Calculated properties

* tetragonal Ge₂C (I-4m2, #119), N replacing C (N_{C}), doped with 25% nitrogen: HSE06 hybrid DFT D(E) averaged from about 0.4 eV below to about 0.4 eV above E_F 0.120 states/eV per atom
* trigonal ordered AlP₀.₅As₀.₂₅Sb₀.₂₅ (P3m1, #156): HSE06 hybrid DFT calculated largest gap near E_F 1.074 eV, calculated HOMO-LUMO energy gap ΔE_HL 1.074 eV
* triclinic In₇P₂Sb₅ (P1, #1), Te replacing Sb (Te_{Sb}) (site 5 of 5), 1-in-10 replacement: HSE06 hybrid DFT calculated largest gap near E_F 0.206 eV, calculated HOMO-LUMO energy gap ΔE_HL 0.000 eV
* tetragonal dinickel silicide(100) surface (P4/nmm, #129), 15.3 Å thick film: r2SCAN+rVV10 vacuum work function 4.86 eV [experimental value: Ni2Si (Pnma): work function 4.79 eV (polycrystal)]
* orthorhombic YMn₂PN(100) surface (Cmcm, #63), 5.4 Å thick film: PET-OMat-S (machine-learned potential) surface formation energy 1.81 J/m2
* inverse perovskite Sr₃GeO (Pnma, #62): MACE-MPA-0 (machine-learned potential) V/N 25.9 A^3/atom [experimental value: volume 25.73 Å³/atom (diffraction)]
* tetragonal Ag₅Al₄ (I4/mmm, #139): vdW-DF3-opt1 D(E) averaged from about 0.2 eV below to about 0.2 eV above E_F 0.353 states/eV per atom
* rhombohedral ordered Mg₀.₄Cd₀.₂Zn₀.₄Se(11-20) surface (R3m, #160), 4.1 Å thick film: HSE06 hybrid DFT calculated minimum direct energy gap 3.226 eV
* LiOsF6 (R-3), (10-10) surface, 4.6 Å film: PBEsol+SOC magnetic moment 0.35 μB per atom
* rhombohedral La₄ZnAl₂ (R-3m, #166): DFT (PBEsol) V/N 28.7 A^3/atom
* tetragonal Pt₂Cu(001) surface (I4/mmm, #139), 11.2 Å thick film: PET-OMat-S (machine-learned potential) surface formation energy 1.82 J/m2
* hexagonal Hf₃Co₂Zn₃(10-10) surface (P-62m, #189), 5.8 Å thick film: HSE06 hybrid DFT vacuum work function 3.76 eV
* tetragonal AuAgIn(100) surface (I4mm, #107), 10.7 Å thick film: HISS+SOC D(E) averaged from about 0.2 eV below to about 0.2 eV above E_F 0.260 states/eV per atom
* orthorhombic Pd₂Au₃In (Fddd, #70), Ga replacing In (Ga_{In}), doped with 25% gallium: HISS D(E) averaged from about 0.4 eV below to about 0.4 eV above E_F 0.256 states/eV per atom
* tetragonal CaRuIrSi₂ (I-4m2, #119), neutral Ir vacancy defect (Vac_{Ir}), 25-atom cell, chemical potentials of the pure elements: DFT-LDA (remark: doubtful: it includes the strain energy of another functional's geometry) energy of formation 3.27 eV
* tetragonal Ba₂Ca₂SbBiS (I4mm, #107): DFT (PBEsol) K_0 37 GPa
* BaHfAs2O8 (C2/m): MACE-MPA-0 (machine-learned potential) Debye temperature from elastic constants 332.5 K
* monoclinic ordered Sc₂Sn₀.₅Ge₀.₅Se (P2/m, #10): PET-OMAD-S (machine-learned potential) ΔH_mix relative to Sc₂GeSe (R-3m) and Sc₂SnSe (R-3m) 25.94 meV per atom
* In2Se5 (I4/m), (100) surface, 7.3 Å film: HSE06 hybrid DFT calculated minimum direct energy gap 2.730 eV
* orthorhombic Ca₂BiAsO₆ (Cmc2₁, #36): r2SCAN+D4 (remark: doubtful: it includes the strain energy of another functional's geometry) ΔH_f -2.37 eV/atom
* orthorhombic MgPdGa(100) surface (Pnma, #62), 11.6 Å thick film: r2SCAN meta-GGA vacuum work function 3.77 eV
* orthorhombic Mn₃Fe₄Co₂Ni (Pmmm, #47): DFT (PBEsol) (remark: doubtful) D(E) averaged from about 0.2 eV below to about 0.2 eV above E_F 1.308 states/eV per atom, degree of spin polarisation around E_F -7.60 %, G_H 138.9 GPa, isotropic Young's modulus in the Voigt–Reuss–Hill (VRH) scheme 334.4 GPa, maximum local spin moment 1.657 μ_B, Poisson's ratio from the Hill-averaged bulk and shear moduli 0.204
* Zr2TiVN4 (R3m): PET-OMAD-S (machine-learned potential) V/N 10.3 A^3/atom
* rhombohedral zinc metastannate (R32, #155), neutral Zn self-interstitial (Znᵢ), 40-atom cell, chemical potentials of the pure elements: DFT (PBEsol) (remark: doubtful) energy of formation 2.62 eV
* tetragonal Ag₂Cu₇(001) surface (I4/mmm, #139), 15.2 Å thick film: HSE06 hybrid DFT calculated band gap 0.00 eV
* B2 VRu, Mn replacing vanadium (Mn_{V}), doped with 12.5% manganese: TM degree of spin polarisation around E_F 31.02 %, M_tot per cell 7.244 μ_B, maximum local spin moment 3.568 μ_B
* rhombohedral Mg₂Pd₃Si (R-3m, #166), Bi replacing Si (Bi_{Si}), 1-in-4 replacement: r2SCAN meta-GGA lattice parameter a 5.455 Å, c 11.70 Å, doped-site bond distance d_avg, averaged over the 6 nearest neighbours 2.702 Å, change in cell volume per atom 4.907 %
* tetragonal PdNi₂Al₃(101) surface (P4/mmm, #123), 5.5 Å thick film: HSE06 hybrid DFT vacuum work function 4.45 eV
* Hf2MnIr (P4/mmm), (110) surface, 4.5 Å film: PBEsol+SOC magnetic moment 0.54 μB per atom
* orthorhombic lithium iron phosphate (Cmcm, #63): TM (remark: doubtful) calculated largest gap near E_F 0.226 eV
* trigonal CsLiTeCl₆(11-20) surface (P312, #149), 6.6 Å thick film: HSE03 calculated band gap 2.45 eV
* MgNiAu6 (P4/mmm): rev-vdW-DF2 D(E) averaged from about 0.4 eV below to about 0.4 eV above E_F 0.486 states/eV per atom